DFT results

| formula | space group | system | theory | remark | theoretical band gap [eV] | experiment |
|---|---|---|---|---|---|---|
| delafossite copper(I) aluminate | R-3m, no. 166 | +1% uniaxial strain along [0001] | PBEsol+DMFT | - | 3.91 | - |
| SrMgAsO4F | C2/c | - | PBEsol | - | 4.12 | - |
| Rb$_{2}$AuCuSe$_{2}$ | C2/m, no. 12 | - | r2SCAN+D3(BJ) | - | 1.68 | - |
| Mo$_{2}$CuRh | Pmm2, no. 25 | - | vdW-DF2 | - | 0.00 | - |
| AgCuIn$_{2}$Se$_{2}$Te$_{2}$ | C2, no. 5 | - | r2SCAN0 | - | 1.75 | - |
| LaMg$_{2}$Ag$_{4}$ | I4/mmm, no. 139 | on the lattice of SrMg2Ag4 | HSE12s | - | 0.00 | - |
| zinc blende magnesium selenide | F-43m, no. 216 | - | B1WC | - | 3.54 | band gap 4.05 eV (zinc blende, 300 K) |
| Al$_{3}$PSb$_{2}$ | P3m1, no. 156 | - | r2SCAN | - | 0.75 | - |
| Ba$_{2}$IrBiO$_{6}$ | P-1, no. 2 | - | HSE06 | doubtful | 1.04 | - |
| zirconium germanate (ZrGeO$_{4}$) | I4$_{1}$/a, no. 88 | +0.8% biaxial strain in the (100) plane | HSE06 | - | 5.74 | - |
| silver aluminum diselenide (AgAlSe$_{2}$) | P3m1, no. 156 | +1% uniaxial strain along [1-100] | PBEsol | - | 0.88 | unstrained AgAlSe2 (I-42d): band gap 2.55 eV |
| Ca$_{3}$NBi | P6$_{3}$/mmc, no. 194 | on the lattice of Ca3NSb | WC | doubtful: the result may owe much to the strain of another method's geometry | 0.38 | - |